DFT results

[LDA] Mo4SSe4Te3 [Cm], neutral Mo-on-Se antisite (site 4 of 4), 24-atom cell: M_tot per cell = 2 μ_B, largest local spin magnetic moment μ_spin = 1.765 μ_B
[HISS] monoclinic Au7Ag2In2(1 1 0) [C2/m], film 6.2 angstroms in thickness (remark: doubtful: the cells may differ in a second way, such as a distortion that only some of them made, so their differences needn't come from the stated change): work function = 4.59 eV
[HSE06] tetragonal Ti3Cu(1 1 0) [P4/mmm], film 4.0 angstroms in thickness (remark: doubtful: it includes the strain energy of another functional's geometry): surface energy per unit area = 1.87 J/m²
[PBEsol] monoclinic AuSi15C16 [Cm] (remark: doubtful: the moment doesn't fit the electron count, so bands are partly filled on this k-mesh): largest local spin magnetic moment μ_spin = 0.388 μ_B
[r2SCAN] tetragonal Mg2YAu2(1 0 0) [I4/mmm], film 8.1 angstroms in thickness: ⟨dNN⟩ = 2.753 Å, vertical distance between the film's topmost and bottommost nuclei = 6.583 Å, closest atom–atom distance = 2.613 Å
[r2SCAN] Zr5NbBC4 [C2/m]: density of states within about 0.4 eV of the Fermi energy = 0.306 states/eV per atom, excess enthalpy over a mechanical mixture of C2/m Zr5NbC5 and C2/m Zr5NbB5 = -26.06 meV atom⁻¹
[r2SCAN] Cd6S5Se [C2]: lattice parameter along the a axis = 13.24 Å, lattice parameter b = 5.918 Å, unit-cell edge length c = 8.373 Å
[HSE06+D3(BJ)] Zr2TiSn2Se10 [P3m1], neutral Zr-on-Sn antisite (site 1 of 2), 45-atom cell, from the pure elements (remark: doubtful: it includes the strain energy of another functional's geometry): E_form = -2.61 eV
[r2SCAN] rhombohedral Y3Se2(10-11) [R-3c], film 5.7 angstroms in thickness: surface energy per unit area = 0.80 J/m²
[r2SCAN] monoclinic ordered In0.125Al0.875As0.875Sb0.125 [Cm], phosphorus-for-arsenic substitution (PAs) (site 1 of 7), 1 of 21 replaced: theoretical maximum gap around the Fermi energy = 1.486 eV, theoretical HOMO-LUMO energy gap ΔEHL = 1.486 eV
[LDA] USn3 [Pm-3m], (111) surface, 10.5 Å film (remark: not the ground state): density of states within about 0.2 eV of the Fermi energy = 2.321 states/eV per atom
[r2SCAN] rhombohedral Bi6TeO12 [R-3], sulfur-for-oxygen substitution (SO) (next to 1 Te), 1 of 24 replaced: substitutional energy = 2.53 eV
[r2SCAN] RaN2 [C2/c], (010) surface, 8.9 Å film: density of states within about 0.2 eV of the Fermi energy = 0.588 states/eV per atom
[r2SCAN+rVV10] orthorhombic Yb3Co(1 0 0) [Pnma], film 14.3 angstroms in thickness: work function = 2.93 eV
[HSE06] orthorhombic WMo2Ge6(0 1 0) [Immm], film 16.4 angstroms in thickness: density of states within about 0.2 eV of the Fermi energy = 0.234 states/eV per atom
[r2SCAN] monoclinic CuCdAlTe3(0 1 0) [Cm], film 8.7 angstroms in thickness: theoretical direct gap Eg,dir = 1.549 eV
[HSE06+D3(BJ)] rhombohedral Sb2SSe2 [R3m], bromine-for-sulfur substitution (BrS), 1 of 7 replaced: theoretical maximum gap around the Fermi energy = 0.558 eV, theoretical HOMO-LUMO energy gap ΔEHL = 0.000 eV [experiment: Sb2SSe2 (alloy, Pnma): band gap = 1.25 eV (nanostructure, optical absorption)]
[r2SCAN] BiSb3Se4Te2, P substituting for Te (next to 1 Bi and 5 Sb) in a sheet, 1 in 4 (remark: doubtful): M_tot per cell = 0.333 μ_B, largest local spin magnetic moment μ_spin = 0.053 μ_B
[PBEsol] rhombohedral InGeBr3(10-11) [R-3], film 12.2 angstroms in thickness: ⟨dNN⟩ = 2.725 Å, vertical distance between the film's topmost and bottommost nuclei = 10.56 Å, closest atom–atom distance = 2.493 Å
[HSE06] orthorhombic Ba5Ag3 [Fmmm], magnesium-for-silver substitution (MgAg) (10-fold site), 1 of 12 replaced: substitutional energy = 0.23 eV
[rVV10] monoclinic TaMoReSe6 [Cm], 2D sheet, 3-layer slab: cleavage energy = 0.49 J/m²
[MS-PBEl] triclinic BaIrO5(0 1 0) [P-1], film 11.6 angstroms in thickness: density of states within about 0.2 eV of the Fermi energy = 0.636 states/eV per atom
[HSE06] orthorhombic gadolinium aluminate(1 0 0), film 10.6 angstroms in thickness: theoretical E_gap = 4.85 eV [experiment: bulk GdAlO3 (Pnma): optical gap = 7.08 eV (host exciton energy)]
[r2SCANh] monoclinic MgVSiO5 [Cc], neutral vanadium-site vacancy (v_V), supercell of 32 atoms: theoretical maximum gap around the Fermi energy = 1.895 eV, theoretical HOMO-LUMO energy gap ΔEHL = 1.895 eV, M_tot per cell = 1 μ_B, largest local spin magnetic moment μ_spin = 0.608 μ_B